Simulation summary

As measured, YTaO4 (C2/c) has a formation enthalpy of -2067 kJ/mol, or -3.571 eV/atom (powder, 298 K, oxide melt solution calorimetry). M-YTaO4 (C2/c) was studied in r2SCAN meta-GGA (remark: doubtful: it includes the strain energy of another functional's geometry), where its enthalpy of formation equals -3.60 eV/atom.
monoclinic La4IrSeS2 (P2/m) (-1.2% axial strain in the [001] direction) was studied in GGA-PBEsol, where its atomic volume equals 25.6 Å³/atom.
Within r2SCAN meta-GGA, tetragonal HfZrIr2Co2In2 (P-4m2) ((001) biaxial strain, ε∥ = -2.4%, ε⊥ = 0) is found to have a total magnetic moment per atom of 0.26 μB per atom.
monoclinic HfWO5 (Pm) was studied in r2SCAN meta-GGA, where its calculated band gap Eg equals 1.86 eV.
Within PET-OMat-S+D3(BJ) (machine-learned potential), triclinic C4H10N4Se2 (P-1) (at 4 GPa) is found to have an atomic volume of 8.6 Å³/atom.
rhombohedral Zr2GaB (R-3m) was studied in GGA-PBEsol, where its enthalpy of formation equals -0.51 eV/atom.
rhombohedral Sr2BiI (R-3m) was studied in GGA-PBEsol, where its calculated Eg (direct) equals 0.955 eV.
Within N12, tetragonal Sr2Pt4AgBi3 (P-4m2) is found to have an enthalpy of formation of -0.40 eV/atom.
Within r2SCAN meta-GGA, Pt2PdMn3 (P3m1) (remark: not the ground state) is found to have a N(E) within ~0.2 eV of EF of 0.649 states/eV per atom, a spin polarisation in the vicinity of the Fermi level of -44.35 %, a shear modulus (VRH average) of 46.48 GPa, an E_VRH of 124.8 GPa, a C11 of 212.6 GPa and a C12 of 87.78 GPa.
Within rVV10, tetragonal NbCoSe2 (P-4m2) ((001)-plane biaxial strain: +2.4%) is found to have a unit-cell edge length a of 3.872 Å, a c of 5.911 Å, a density ρ of 5.806 g/cm³, an average distance from each atom to its closest neighbor of 2.549 Å, a shortest Se nearest-neighbour distance of 2.549 Å and a largest Se–ligand distance in the first coordination shell of 2.549 Å.
In experiments on unstrained MgSiO3 (enstatite, Pbca), the band gap is 8.8 eV (300 K, normal-incidence specular reflectance). Within TASK, high-pressure clinoenstatite (MgSiO3) (C2/c) (+3.6% shear strain between [001] and [010]) is found to have a calculated Eg (direct) of 7.410 eV.
trigonal Ti2Ni4ZnAl (P-3m1) was studied in BEEF-vdW, where its N(E) within ~0.2 eV of EF equals 0.848 states/eV per atom.
Within r2SCAN meta-GGA, trigonal Al4NAsSb2 (P3m1) is found to have a N(E) within ~0.2 eV of EF of 0.130 states/eV per atom.
Within TM, tetragonal Ni9Al2Si (P4/mmm) (at 3 GPa) is found to have a N(E) within ~0.4 eV of EF of 0.899 states/eV per atom.
Within PET-OMat-S (machine-learned potential), trigonal Cu2FeAlO4 (P-3m1) ((10-10)-plane biaxial strain: +2%) is found to have an atomic volume of 10.8 Å³/atom.
Within GGA-PBEsol, orthorhombic silver dicyanamide (Pnma) ((001)-plane biaxial strain: +3%) (remark: doubtful) is found to have a CBM effective mass of 0.65 m₀.